cubic antiperovskite Na3OI, +2.4% isotropic strain within the (001) plane
functional: DFT (PBE)
remark: without LO-TO splitting
highest-frequency Γ mode without LO–TO splitting: 326 cm-1

Zn4MnS5 (No. 186)
functional: DFT (PBE)
V/N: 20.5 Å³ per atom

YCI, nanosheet, in-plane uniaxial ε = +4.5%, ⊥ shortest lattice translation
functional: DFT (PBEsol)
vacuum work function: 4.51 eV

Co3La2Ge3Si2 (No. 72)
functional: DFT (PBE)
V/N: 17.0 Å³ per atom

B2NP (No. 38)
functional: r2SCAN+D3(BJ)
longest N bond length in the first coordination shell: 1.588 Å

Ga2CS (P3m1), +1% biaxial strain in the (0001) plane
functional: DFT (PBE)
remark: doubtful
lattice parameter a: 3.571 Å
average nearest-neighbor distance ⟨dNN⟩: 2.115 Å
smallest first-neighbour distance of sulfur: 2.383 Å
longest S bond length in the first coordination shell: 2.383 Å

Zn2MgO3 (No. 146), +1.6% isotropic strain within the (0001) plane
functional: DFT (PBEsol)
electron effective mass: 0.22 m₀

HfTaSi2 (No. 11)
functional: DFT (PBEsol)
crystallographic density Dx: 10.94 g/cm3
average nearest-neighbor distance ⟨dNN⟩: 2.526 Å
lattice parameter a: 5.086 Å
b lattice parameter: 3.763 Å
cell length c: 6.595 Å
angle between the a and c axes of the conventional cell: 91.06 degrees

cubic SrMoO3 (Pm-3m), on the lattice of BaMoO3
functional: DFT (PBE)
Poisson's ratio (Voigt–Reuss–Hill average): 0.296
vL (polycrystal): 6.424 km s⁻¹
polycrystalline transverse sound velocity: 3.455 km s⁻¹
Debye characteristic temperature from elastic data: 483.0 K
lab value: unstrained SrMoO3 (Pm-3m): Debye temperature = 510 K (polycrystal, 89% dense, from elastic constants, ultrasonic pulse-echo sound speeds)

spinel In2MgO4 (No. 227)
functional: DFT (PBEsol)
crystallographic density Dx: 5.885 g/cm3
average nearest-neighbor distance ⟨dNN⟩: 2.074 Å
lattice parameter a: 8.953 Å
⟨d⟩ from the Mg site to its 4 NNs: 2.029 Å
lab value: a = 8.83 Å (H1_1 (spinel type), diffraction)

TiHf2SiO8 (No. 119), +2% isotropic strain within the (001) plane
functional: DFT (LDA)
lattice parameter a: 6.750 Å
cell length c: 6.036 Å
crystallographic density Dx: 6.774 g/cm3
average nearest-neighbor distance ⟨dNN⟩: 1.783 Å
smallest first-neighbour distance of titanium: 1.781 Å
longest Ti bond length in the first coordination shell: 1.781 Å

Al2LuLaO6 (No. 51), Pmma chemical order, 33% hetero-pairs
functional: DFT (PBE)
V/N: 10.7 Å³ per atom

Be2Zn2STe3 (Cm), +3% biaxial strain in the (001) plane
functional: AM05
V/N: 23.9 Å³ per atom

Sn2NiAg5 (No. 25), uniaxial strain ε = +2% along [100]
functional: DFT (LDA)
V/N: 16.7 Å³ per atom

Fe2CdSr3O6 (No. 12), +1.6% isotropic strain within the (100) plane
functional: SCAN
density of states within about 0.4 eV of the Fermi energy: 0.148 states/eV per atom
spin polarization P close to the Fermi level: -9.68 %
maximum local spin moment: 3.487 Bohr magnetons

MnCrO4 (No. 65)
functional: DFT (PBEsol)
lattice parameter a: 6.206 Å
b lattice parameter: 6.212 Å
cell length c: 2.852 Å
crystallographic density Dx: 5.163 g/cm3
average nearest-neighbor distance ⟨dNN⟩: 1.876 Å
smallest first-neighbour distance of oxygen: 1.875 Å

Cu2CoSiS4 (I-42m), +1.6% biaxial strain in the (001) plane
functional: LAK
magnetic moment: 0.00 μ_B/atom

Ge3SiO8 (Cmmm)
functional: DFT (r2SCAN)
theoretical band gap Eg: 2.98 eV

AlInO3 (No. 161), +0.75% isotropic strain within the (0001) plane
functional: DFT (PBEsol)
remark: without LO-TO splitting
highest-frequency Γ mode without LO–TO splitting: 666 cm-1

NbTiO4 (No. 115)
functional: DFT (PBE)
density of states within about 0.2 eV of the Fermi energy: 0.654 states/eV per atom
spin polarization P close to the Fermi level: 89.38 %
maximum local spin moment: 0.482 Bohr magnetons

BiLiBr4, nanosheet, biaxial strain ε∥ = -0.5%
functional: LDA+SOC
remark: doubtful
hole effective mass (harmonic mean over directions): 1.267 m₀

Cu2Cs2Cl3I3 (No. 8)
functional: DFT (PBE)
remark: doubtful
density of states within about 0.2 eV of the Fermi energy: 0.546 states/eV per atom
maximum local spin moment: 0.362 Bohr magnetons

Mg3As2 (No. 224), +1.6% isotropic strain within the (001) plane
functional: PET-OMat-S+D3(BJ) (machine-learned potential)
V/N: 23.5 Å³ per atom
lab value: unstrained Mg3As2 (Pn-3m): volume = 22.70 Å³/atom (diffraction)

Ga2NP (No. 160)
functional: optB88-vdW
V/N: 16.3 Å³ per atom

Sc2YLaO6 (No. 155)
functional: DFT (LDA)
electron effective mass: 0.84 m₀

Nb2TaN3 (No. 8), uniaxial strain ε = +1.5% along [010]
functional: DFT (PBEsol)
longest Ta bond length in the first coordination shell: 2.224 Å
average transverse strain: -0.346 %

AlIn3P2As2 (No. 6)
functional: hybrid DFT (HSE06)
theoretical smallest direct gap: 1.251 eV

MoSe2, nanosheet, uniaxial ε = +1% along the shortest lattice translation
functional: DFT (PBE)
E_strained − E_unstrained: 0.893 meV atom⁻¹
2D uniaxial stress σ (positive in tension): 0.990 N/m

HfN (P63/mmc), -3% biaxial strain in the (0001) plane
functional: DFT (PBEsol)
V/N: 11.0 Å³ per atom
lab value: unstrained HfN (Fm-3m): volume = 11.53 Å³/atom (diffraction)

MgZnO2 (P3m1), P3m1 order with 33% unlike pairs
functional: MACE-MPA-0 (machine-learned potential)
V/N: 12.3 Å³ per atom

MgTe (P63mc), +2% uniaxial strain along [11-20]
functional: r2SCAN+D3(BJ)
theoretical smallest direct gap: 3.124 eV
lab value: unstrained MgTe (F-43m): band gap = 3.5 eV (quoted in the Experimental column of Table 1)

Ta4Ge3C (No. 6)
functional: DFT (PBE)
remark: doubtful: the result may have an error that comes from the set-up or the analysis
average distance from the Ta site to its first coordination shell: 2.658 Å